DFT results

MgTe (space group R3m), substitutional Cl impurity at the Te site (site 3 of 3), on 1 of 12 sublattice sites
functional: LDA
remark: doubtful
net spin magnetic moment per cell: 0.104 μ_B
largest local magnetic moment (spin contribution): 0.004 μ_B

Al2Ru3Ti (010) surface (space group Cmmm), d_slab = 19.0 Å
functional: r2SCAN+rVV10
average DOS within approximately ±0.2 eV of the Fermi level: 0.684 states/eV per atom

AsGa2In2P3 (space group Fmm2), neutral missing As atom, 32-atom supercell
functional: r2SCAN
mean outward relaxation of the nearest neighbours around the defect: -0.145 Å
maximum atomic displacement in the host lattice: 0.518 Å

HgO8Sr4Zn3 (space group R-3m)
functional: MACE-MPA-0+D3(BJ) (machine-learned potential)
K0: 63 GPa

GeIrMnTi (space group F-43m), neutral missing Ti atom, 32-atom supercell
functional: r2SCAN
mean outward relaxation of the nearest neighbours around the defect: -0.038 Å
maximum atomic displacement in the host lattice: 0.116 Å

ZrPdAg (space group P63/mmc), (11-20) surface, 7.1 Å film
functional: PBEsol
surface energy σ: 1.55 J/m2

Pt3S2Se3Te (space group Cm), 2D sheet, 2 monolayers
functional: BEEF-vdW
remark: doubtful
conduction band minimum below the vacuum level: 4.52 eV

AuCa2Ge2 (010) surface (space group C2/m), d_slab = 4.4 Å
functional: PBEsol
work function Φ: 3.04 eV

Zr2Ti3V3N4 (space group Pm), C substituting for N (next to 2 Ti and 4 V), 1 in 8
functional: r2SCAN
average DOS within approximately ±0.4 eV of the Fermi level: 0.594 states/eV per atom

CsLaTe2 (11-20) surface (space group R-3m), d_slab = 7.0 Å
functional: r2SCAN+D3(BJ)-ATM
IP: 4.04 eV

Rh3Ta2 (space group Fdd2)
functional: PBEsol
formation energy per atom: -0.48 eV per atom

CdS2TeZn2 (11-20) surface (space group P3m1), d_slab = 10.2 Å
functional: HISS
IP: 6.11 eV

SSe3Zn4 (space group Cm)
functional: HSE06
volume per atom: 22.3 Å³/atom

chalcopyrite MgP2Si (space group I-42d)
functional: HSE06
theoretical widest band gap in the vicinity of the Fermi level: 2.024 eV
theoretical HOMO-LUMO gap: 2.024 eV
measured: band gap = 2.34 eV (chalcopyrite, UV-vis-NIR transmittance)

Pt2AgB (space group P21/m), Pb substituting for Ag, 1 in 8
functional: r2SCAN
a-axis lattice constant: 2.897 Å
cell length b: 5.591 Å
lattice constant c: 7.115 Å
mean distance between the dopant and its 13 nearest neighbours: 2.995 Å
relative variation of the volume per atom: 2.001 %

MoO12Sc4W (space group Amm2)
functional: PBEsol
volume per atom: 12.0 Å³/atom

CsCuS (100) surface (space group Cmcm), d_slab = 5.3 Å
functional: PET-OMat-S (machine-learned potential)
surface energy σ: 0.17 J/m2

NbTi (110) surface (space group P4/mmm), d_slab = 14.5 Å
functional: r2SCAN
theoretical band gap Eg: 0.00 eV

Au2Cu3 (space group R-3m), neutral missing Cu atom, 35-site supercell, μ_Cu at the Cu-rich limit
functional: r2SCAN+SOC
remark: doubtful: it includes the strain energy of another functional's geometry
formation energy E_f: 0.48 eV

IrKSe2 (11-20) surface (space group R-3m), d_slab = 9.7 Å
functional: N12-SX
remark: doubtful: it includes the strain energy of another functional's geometry
surface energy σ: 0.86 J/m2

Mo2TaVW4 (space group P-4m2)
functional: r2SCAN+rVV10
average DOS within approximately ±0.4 eV of the Fermi level: 0.429 states/eV per atom

STeTi (space group P2/m), 2D sheet, 4 monolayers
functional: rMS-RPBEl
average DOS within approximately ±0.2 eV of the Fermi level: 0.257 states/eV per atom

Al2CuISe3 (010) surface (space group Cm), d_slab = 7.8 Å
functional: PBEsol
IP: 5.12 eV

CIrV2, slab model of the (11-20) surface, film thickness ~7 Å, plane indexed on the ordered lattice, Co replacing the outermost Ir atoms
functional: PBEsol+DMFT
theoretical band gap Eg: 0.00 eV

Ca2Cu9Y (space group C2/m), neutral missing Ca atom, 36-atom supercell
functional: r2SCAN
mean outward relaxation of the nearest neighbours around the defect: -0.037 Å
maximum atomic displacement in the host lattice: 0.495 Å

wolframite-type GaO4Ta, substitutional Ag impurity at the Ta site, on 1 of 8 sublattice sites
functional: HISS
theoretical widest band gap in the vicinity of the Fermi level: 3.326 eV
theoretical HOMO-LUMO gap: 2.670 eV
measured: undoped GaO4Ta (P2/c): band gap = 4.61 eV (powder, diffuse reflectance)

Cd4HgS3Te2 (space group Cm), neutral S vacancy (site 1 of 3), 30-atom cell, from the pure elements
functional: HSE06
formation energy E_f: 2.98 eV

GdKNaO5Ta (space group P4/nmm)
functional: HISS
net spin moment: 0.78 μ_B/atom

rutile VO2 (space group P42/mnm)
functional: SevenNet-l3i5 (machine-learned potential)
volume per atom: 10.3 Å³/atom
measured: volume = 9.77 Å³/atom (diffraction)

HgMgP4Sn2 (space group I-4), substitutional Se impurity at the P site, on 1 of 16 sublattice sites
functional: HSE06
remark: doubtful: it includes the strain energy of another functional's geometry
substitution energy E_sub: 0.25 eV

Cl11FI2Rb2 (space group P1), intermediate pair configuration
functional: PBEsol
minimum distance between the two fluorine atoms: 4.341 Å

Cd2HgS3 (space group P1), Cu substituting for Cd (site 2 of 3), 1 in 12
functional: DD-RSH-CAM
net spin magnetic moment per cell: 1 μ_B
largest local magnetic moment (spin contribution): 0.852 μ_B